Volume, by material and method

orthorhombic LiMnO2. Experiment gives 9.24 Å³/atom (diffraction), 9.23 Å³/atom (diffraction), 9.17 Å³/atom (diffraction) and 9.23 Å³/atom (diffraction). Calculations give 9.16 Å³/atom with PBE0, 9.16 Å³/atom with HSE06, 8.971 Å³/atom with PBEsol, 9.1 Å³/atom with r²SCAN and 9.42 Å³/atom with PBE.

NH4MnAs3S6 (R3). Experiment gives 17.63 Å³/atom (93 K, diffraction). Calculations give 17.62 Å³/atom with r2SCAN+rVV10, 18.83 Å³/atom with HSE06, 18.35 Å³/atom with r²SCAN, 18.61 Å³/atom with PET-OMat-S (machine-learned potential) and 16.88 Å³/atom with PBEsol.

SrMo3O6(PO4)2 (P21/m). Measurements give 13.07 Å³/atom (diffraction). Calculations give 13.25 Å³/atom with r2SCAN+U.

C8H12S2 (Cmce). In the lab it is 9.79 Å³/atom (293 K, diffraction). Calculations give 9.02 Å³/atom with r2SCAN+rVV10.

Nd2MoTe3O12 (Pnma). In the lab it is 14.87 Å³/atom (293 K, diffraction). Calculations give 14.72 Å³/atom with r2SCAN+rVV10.

Na2LiGaAs2 (Cmce). In the lab it is 20.82 Å³/atom (diffraction). Calculations give 21.32 Å³/atom with PBE, 20.7 Å³/atom with HSE06, 20.54 Å³/atom with r²SCAN, 20.05 Å³/atom with MACE-MPA-0+D3(BJ) (machine-learned potential) and 21.3 Å³/atom with MACE-MPA-0 (machine-learned potential).

Na6TlSb4 (C2/c). Measurements give 28.59 Å³/atom (diffraction). Calculations give 28.63 Å³/atom with r2SCAN+rVV10.

FeSbS (P21/c). Measurements give 16.63 Å³/atom (diffraction) and 16.59 Å³/atom (diffraction). Calculations give 17.26 Å³/atom with optB88-vdW, 16.58 Å³/atom with MACE-MPA-0 (machine-learned potential), 15.56 Å³/atom with LDA, 16.7 Å³/atom with PBE and 16.09 Å³/atom with HSE06.

La2Fe2I (P63/mmc). Measurements give 26.19 Å³/atom (293 K, diffraction). Calculations give 26.11 Å³/atom with PBE and 26.63 Å³/atom with r2SCAN+rVV10.

L12 PuPb3. Experiment gives 27.79 Å³/atom (diffraction). Calculations give 28.75 Å³/atom with r²SCAN.

Pb7Br2F12 (P-6). In the lab it is 17.79 Å³/atom (293 K, diffraction). Calculations give 17.71 Å³/atom with r²SCAN.

C19H18O (C2). In the lab it is 9.56 Å³/atom (296 K, diffraction). Calculations give 8.78 Å³/atom with r2SCAN+rVV10.

C5H3BrOS (P21/c). Experiment gives 13.64 Å³/atom (100 K, diffraction). Calculations give 13.21 Å³/atom with r2SCAN+rVV10, 13.79 Å³/atom with SevenNet-l3i5+D3(BJ) (machine-learned potential), 13.29 Å³/atom with rVV10, 13.4 Å³/atom with r2SCAN+D3(BJ) and 14.22 Å³/atom with HSE06+D3.

Cs2GeF6 (Fm-3m). In the lab it is 20.18 Å³/atom (diffraction). Calculations give 21.13 Å³/atom with HSE06, 21.48 Å³/atom with PBE, 21.08 Å³/atom with PBE0, 17.96 Å³/atom with LDA and 20.09 Å³/atom with r²SCAN.

rhombohedral ZnIn2S4. Measurements give 22.65 Å³/atom (diffraction). Calculations give 24.14 Å³/atom with PBE, 23.12 Å³/atom with rev-vdW-DF2, 23.2 Å³/atom with r²SCAN, 22.89 Å³/atom with SevenNet-l3i5+D3(BJ) (machine-learned potential) and 22 Å³/atom with LDA.

DyPo (Fm-3m). Measurements give 29.99 Å³/atom (diffraction). Calculations give 30.79 Å³/atom with r2SCAN+rVV10.